First-principles data

Crystal; Symmetry; System; experiment; Theory; Remark; Result
delafossite AgGaO2; R-3m; point defect B_Ga, 1 in 7; undoped AgGaO2 (3-layer polytype, R-3m): band gap = 2.5 eV (powder, diffuse reflectance); HSE06 hybrid DFT; -; "calculated largest gap near EF 1.847 eV; calculated energy gap between occupied and unoccupied states 1.847 eV"
Mg5Rh6P; C2/m; -; -; r2SCAN meta-GGA; -; "lattice parameter a 7.507 angstrom; b lattice parameter 12.84 angstrom; lattice parameter c 4.313 angstrom"
Nb2CSe2; P-3m1; neutral point defect V_Nb, 35-atom cell; -; r2SCAN+rVV10; -; DOS within ~0.4 eV of EF 0.327 states/eV per atom
Hf3ZrC4; Pm-3m; neutral Hf vacancy, 32-atom cell, from the pure elements; -; r2SCAN meta-GGA; doubtful: the cell's symmetry or starting geometry may have kept it from a lower structure; defect formation energy 9.5 eV
Ti4AgZn; -; (110)-oriented film, about 8 Å thick, with Au for the outermost Ag; -; HSE06 hybrid DFT; -; magnetic moment 0.4 μB/atom
CaIr2Ge2; I4/mmm; point defect Pt_Ir, 1 in 10; -; optB88-vdW; -; DOS within ~0.4 eV of EF 0.300 states/eV per atom
EuF3; Pnma; (100) surface, 9.9 Å film; -; r2SCAN meta-GGA; -; ionization potential 7.2 eV
Mg2Au4CuSn (10-10) surface; R-3m; 5.3 Å film; -; GGA-PBEsol; -; specific surface energy 0.9 J m⁻²
ordered CuIn0.5Al0.5Te2 (100) surface; I-42m; 6.1 Å film; -; optPBE-vdW; -; electron affinity (EA) 3.9 eV
KH3Cu2S2O10; C2/m; neutral O vacancy (site 3 of 4), 36-atom cell, from the pure elements; -; r2SCAN+D3(BJ); -; defect formation energy 3.0 eV
LaRhSn2; Cmcm; (100) surface, 4.5 Å film; -; HSE06 hybrid DFT; -; calculated VBM–CBM gap 0.0 eV
TiCoAl2 (11-20) surface; R-3m; 6.9 Å film; -; r2SCAN meta-GGA; -; electron work function 3.8 eV
In3Ga5Al2P6As4; C2; -; -; r2SCAN+D3(BJ); doubtful: it includes the strain energy of another functional's geometry; formation energy -0.5 eV atom⁻¹
CdHg2S3; I-4m2; neutral point defect V_S (next to 4 Hg), 30-atom cell, from the pure elements; -; HSE06 hybrid DFT; doubtful: it includes the strain energy of another functional's geometry; defect formation energy 1.6 eV
HfTiNbN3 (11-20) surface; P3m1; 9.3 Å film; -; HSE06 hybrid DFT; doubtful: it includes the strain energy of another functional's geometry; specific surface energy 2.5 J m⁻²
Li2SrAsH (100) surface; Cmcm; 6.3 Å film; -; SCAN; -; calculated minimum vertical band gap 1.707 eV
Y4RuCu3; P4/mmm; -; -; r2SCAN meta-GGA; -; "lattice parameter a 3.437 angstrom; lattice parameter c 13.86 angstrom; density 6.563 g/cm³; mean nearest-neighbour (NN) spacing 2.966 angstrom; smallest interatomic separation 2.942 angstrom"
Sn3PbF12; P4/mmm; -; -; HSE06 hybrid DFT; -; "density 3.761 g/cm³; mean nearest-neighbour (NN) spacing 2.021 angstrom"
Zr4Mo4CN7; Pm; neutral Zr vacancy (site 2 of 4), 32-atom cell; -; r2SCAN meta-GGA; -; "avg. 1NN radial relaxation around the defect (+ outward, − inward) 0.086 angstrom; greatest distance moved by any host atom 0.292 angstrom"
Fe2Co2Ni (11-20) surface; R3m; 3.7 Å film; -; HSE06 hybrid DFT; -; calculated VBM–CBM gap 0.0 eV
Pd3Bi; Pmma; -; -; r2SCAN meta-GGA; -; atomic volume 17 Å³/atom
Pd5Ge (110) surface; C2/m; 8.9 Å film; -; HSE06 hybrid DFT; -; DOS within ~0.2 eV of EF 0.351 states/eV per atom
YRh2PdGa4 (11-20) surface; R-3m; 10.5 Å film; -; WC; -; electron work function 4.3 eV
AlSeI; C2/m; Cl substituting for I, 1 in 12; -; DFT-LDA; -; "calculated largest gap near EF 1.613 eV; calculated energy gap between occupied and unoccupied states 1.613 eV"
La2AlSi; -; (110)-oriented film, about 10 Å thick (on the ordered crystal's own axes), with Ce for the outermost La; -; GGA-PBEsol; -; "DOS within ~0.2 eV of EF 1.478 states/eV per atom; spin polarization around the Fermi energy 47.04 %; maximum local spin moment 0.882 μ_B"
TeSe5; C2; -; -; rev-vdW-DF2; doubtful: it includes the strain energy of another functional's geometry; formation energy 0.0 eV atom⁻¹
ScGe3; P6_3/mmc; -; -; HSE06 hybrid DFT; -; calculated VBM–CBM gap 0.0 eV
HfTiS4; P21; (100) surface, 17.4 Å film; -; GGA-PBEsol; -; specific surface energy 0.6 J m⁻²
GeS2; I-42d; point defect Cu_Ge, 1 in 10; -; r2SCAN meta-GGA; -; "cell spin magnetic moment 0.999 μ_B; maximum local spin moment 0.130 μ_B"
Ba3Ga2Ge2; Immm; -; -; GGA-PBEsol; -; Debye temperature from elastic constants 215.1 K
IrInO4 (001) surface; P2/c; 7.9 Å film; -; HSE06 hybrid DFT; doubtful; calculated minimum vertical band gap 0.480 eV
Nb4TaIr11; P4/mmm; middle pair; -; mBEEF; -; DOS within ~0.4 eV of EF 0.506 states/eV per atom